| Formula | Space group | System | Method | Remark | Result | measured |
|---|---|---|---|---|---|---|
| (11-20) Ga3AlN4 surface | P3m1, #156 | 4.8 Å film | DFT (PBE) | - | ⟨dNN⟩ 1.870 Å; z_max − z_min of the slab's atomic positions 3.298 Å; shortest interatomic distance d_min 1.802 Å | - |
| β-brass (CuZn) | Pm-3m | - | DFT (PBEsol) | - | atomic volume 12.4 Å³/atom | volume 12.77 Å³/atom (diffraction) |
| alpha′-Ag3In | Pm-3m, #221 | - | DFT (r2SCAN) | - | lattice parameter along the a axis 4.188 Å; crystal density 9.912 g/cc; ⟨dNN⟩ 2.961 Å; mean bond length at the Ag site for 12-fold coordination 2.961 Å | a = 4.144 Å (diffraction) |
| graphite (C) | P63/mmc | sheet, 2 layers | DFT (PBE) | doubtful | work function 4.28 eV | C (graphene, P63/mmc): work function 4.5 eV (monolayer, UPS) |
| (010) GeSc2SeTe3 surface | Imm2, #44 | 8.7 Å film | DFT-LDA | - | IP 4.72 eV | - |
| Ta2O5 | Cmmm, #65 | neutral native O interstitial, 28-atom cell, O-rich | optB86b-vdW | doubtful: it includes the strain energy of another functional's geometry | ΔEf 0.39 eV | - |
| In4AlPAs4 | R3m, #160 | - | PET-MAD-S 1.6 (machine-learned potential) | - | heat of formation -0.41 eV/atom | - |
| MnFeGe2 | P21 | (100) surface, 4.6 Å film | DFT (PBEsol) | - | specific surface energy 1.50 J m⁻² | - |
| (11-20) RbAsF6 surface | R-3, #148 | 11.4 Å film | DFT (PBEsol) | - | specific surface energy 0.07 J m⁻² | - |
| TiSnSSe3 | P3m1, #156 | neutral H interstitial, 24-atom cell, from the pure elements | DFT-LDA | doubtful: it includes the strain energy of another functional's geometry | ΔEf -0.26 eV | - |
| TiTaGe2 | Amm2 | (010) surface, 7.5 Å film | PET-OMat-S (machine-learned potential) | doubtful | specific surface energy 1.41 J m⁻² | - |
| (001) HfZr4N5 surface | I4/m, #87 | 4.5 Å film | DFT (PBEsol) | - | work function 2.77 eV | - |
| YSc2InN4 | I-4m2 | neutral N vacancy (next to 1 In, 3 Sc and 2 Y), 32-atom cell | DFT (PBE) | doubtful | cell spin magnetic moment 0.195 μ_B; largest single-site spin moment (m_max) 0.021 μ_B | - |
| CaZrO3 | P3m1, #156 | neutral native O interstitial, under +2% of biaxial strain in the (0001) plane (on the ordered crystal's own axes), 30-atom cell, from the pure elements | MACE-MPA-0 (machine-learned potential) | - | ΔEf 0.13 eV | - |
| Co5Pt4Pd | P4/mmm | Au substituting for Pt (site 1 of 2), 25% Au | DFT (PBEsol) | - | lattice parameter along the a axis 2.661 Å; c-axis lattice parameter 18.43 Å; average bond length at the dopant site (12 nearest neighbors) 2.688 Å; atomic volume change ΔΩ/Ω0 1.444 % | - |
| low quartz (SiO2) | - | - | HSE06@PBE | - | computed bandgap 7.67 eV | band gap 9.3 eV (quartz, single crystal, 298 K, indirect) |
| alpha-GeS | - | two-dimensional (2D) nanosheet, 3 layers | DFT (PBE) | - | EA 3.48 eV | GeS (Pnma): electron affinity 4.11 eV (photoemission ionisation energy minus band gap) |
| (110) beta-Lu2Si2O7 surface | - | 10.6 Å film | DFT (PBEsol) | - | IP 6.63 eV | - |
| Al4PN3 | - | two-dimensional (2D) nanosheet | revTPSS | doubtful: it includes the strain energy of another functional's geometry | heat of formation -0.48 eV/atom | - |
| (001) TaB surface | Cmcm, #63 | 4.7 Å film | DFT (PBE) | doubtful: it includes the strain energy of another functional's geometry | specific surface energy 3.55 J m⁻² | - |
| In3Ga3Al2Sb8 | Cm | - | PET-MAD-S 1.6 (machine-learned potential) | - | atomic volume 31.3 Å³/atom | - |
| Nb2CN | R-3m, #166 | - | DFT (PBE) | doubtful: it includes the strain energy of another functional's geometry | heat of formation -0.82 eV/atom | - |
| InB2N3 | Cmc21 | - | DFT (PBEsol) | - | conduction-band effective mass 0.74 m_e | - |
| MgZnO2 | R-3m | neutral F interstitial, 28-atom cell, from the pure elements | vdW-DF-cx | doubtful: it includes the strain energy of another functional's geometry | ΔEf 2.77 eV | - |